DFT results

Within r²SCAN+rVV10, AsGaS4 (I-4) is found to have a V/N of 23.3 A^3/atom.
TaRu4Al4 (Cmmm) was studied in r2SCAN meta-GGA, where its V/N equals 14.0 A^3/atom.
Within r²SCAN+rVV10, BaSSbY (P4/nmm) is found to have a V/N of 30.9 A^3/atom.
Ca2PtO4 (Pbam) was studied in r2SCAN meta-GGA, where its V/N equals 12.5 A^3/atom.
Within HSE06 hybrid DFT, Be4La3Mg2N12P3 (C2) is found to have a V/N of 11.1 A^3/atom.
Within r2SCAN meta-GGA, Mo2CoGa3 (P4132) is found to have a V/N of 13.6 A^3/atom.
Within r²SCAN+rVV10, 2H-Se2W (P63/mmc) is found to have a V/N of 20.7 A^3/atom. Measurements on it find a volume of 20.15 Å³/atom (diffraction).
Within r²SCANh, NbO36Ta12Y3 (P1) (spin polarisation off) is found to have a V/N of 12.1 A^3/atom.